Computed values

LiCdSb (P6₃mc); r²SCANh; calculated minimum direct band gap 0.926 eV
CaBeF₄ (I4₁/a), under +5.4% shear between [110] and [001]; hybrid DFT (HSE06); calculated minimum direct band gap 10.35 eV; ΔE vs. the undeformed cell 4.192 meV/atom; shear stress component 2.255 GPa
CsRbCd₂P₂ (P4mm), biaxially strained by -1.6% in the (001) plane; DFT-PBEsol; calculated minimum direct band gap 0.603 eV
Cs₂Na₂HgAs₂ (R3̄m); mBEEF; calculated minimum direct band gap 1.208 eV
Cs₃RbCu₂P₂ (Pm), under biaxial strain of -3.6% in the (100) plane, other dimensions fixed; DD-RSH-CAM; calculated minimum direct band gap 2.169 eV
Na₂MgCl₄ (Cmmm); HISS+SOC; calculated minimum direct band gap 7.395 eV
GeO₂ (I4₁/amd); r²SCAN+D3(BJ); calculated minimum direct band gap 3.742 eV [expt.: GeO2 (rutile, P42/mnm): optical gap 5.35 eV (direct-allowed transition)]
PbCO2Cl (C2/m), -1% biaxial strain in the (010) plane; vdW-DF-C09; calculated minimum direct band gap 2.828 eV
MgTiRhIn (F-43m), on the lattice of MgTiRhAl; MS1; calculated minimum direct band gap 1.342 eV
SbSBr (C2/m), pressurized to 2 GPa; DD-r²SCANH; calculated minimum direct band gap 2.445 eV [expt.: SbSBr (Pnma) at ambient pressure: band gap 2.2 eV (single crystal, photoconductivity spectrum)]
cubic HfO₂; DFT (r2SCAN); calculated minimum direct band gap 4.303 eV [expt.: HfO2 (phase not stated): smallest direct gap 5.9 eV]
2H-SiC (P63mc), +6.75% shear strain between [11-20] and [1-100]; hybrid DFT (HSE06); calculated minimum direct band gap 4.790 eV [expt.: unstrained SiC (cubic, F-43m): smallest direct gap 6.0 eV (300 K)]
PbHfO₃ (Ima2); DFT (r2SCAN); calculated minimum direct band gap 2.632 eV [expt.: PbHfO3 (perovskite, Pbam): band gap 3.4 eV (optical measurement)]
Ga₂Te₃ (I4₁md), biaxially strained by -0.75% in the (001) plane; DFT-PBEsol; calculated minimum direct band gap 1.000 eV
TiHf3SSe7 (P3m1); HSEsol; calculated minimum direct band gap 0.823 eV
Ba₂YO₃F (P4/nmm); DSH; calculated minimum direct band gap 6.672 eV
GaSe (Pnnm); hybrid DFT (HSE06); calculated minimum direct band gap 2.243 eV [expt.: GaSe (hexagonal layered): smallest direct gap 2.2 eV]
InGa2AlP4 (Pmm2); hybrid DFT (HSE06); calculated minimum direct band gap 2.272 eV
Rb3AuI4 (Cmmm); hybrid DFT (HSE06); calculated minimum direct band gap 3.692 eV
SrCaMgAsSb (Cmc2₁); DFT (r2SCAN); calculated minimum direct band gap 1.508 eV
ordered Cd₀.₂₅Zn₀.₇₅S (R3m), pressurized to 6 GPa; r²SCAN+D3(BJ)-ATM; calculated minimum direct band gap 2.275 eV [expt.: Cd0.25Zn0.75S (alloy, P63mc): band gap 3.2 eV (film, optical absorption)]
Cs2LiIrBr6 (P-3m1); DFT (LDA); calculated minimum direct band gap 1.522 eV
ZnSnO₃ (Amm2); hybrid DFT (HSE06); calculated minimum direct band gap 2.182 eV [expt.: ZnSnO3 (R-3): band gap 3.7 eV (powder, optical absorption)]
CuPt-ordered Ga2PAs (R3m); rSCAN; calculated minimum direct band gap 1.410 eV [expt.: GaP0.5As0.5 (alloy, F-43m): smallest direct gap 2.04 eV (polycrystal, 1e+17 carriers per cm³, 300 K, electroreflectance)]
Cs2Na2Mg4As3P (I4mm), at 4 GPa; GLLB-SC; calculated minimum direct band gap 2.857 eV
YScAlN₃ (P3m1); SCAN0; calculated minimum direct band gap 3.650 eV
MgTiF₆ (Fm3̄m), using the MgHfF₆ cell parameters; SCAN; calculated minimum direct band gap 5.032 eV
wolframite-type ScTaO₄, -3% [010] uniaxial strain, lateral dimensions fixed; hybrid DFT (HSE06); calculated minimum direct band gap 5.890 eV; ΔE vs. the undeformed cell 9.186 meV/atom; uniaxial stress σ (positive in tension) -8.528 GPa
GaO (Immm); hybrid DFT (HSE06); calculated minimum direct band gap 3.076 eV
ordered MgS₀.₂Se₀.₈ (I4/mmm), biaxially strained by -0.75% in the (001) plane; BEEF-vdW; calculated minimum direct band gap 2.259 eV
Sr₂CdH₆ (Fm3̄m); hybrid DFT (HSE06); calculated minimum direct band gap 1.992 eV
LiHSe (Cc), +1.6% uniaxial deformation along [001]; MN15; calculated minimum direct band gap 4.998 eV; uniaxial stress σ (positive in tension) 0.389 GPa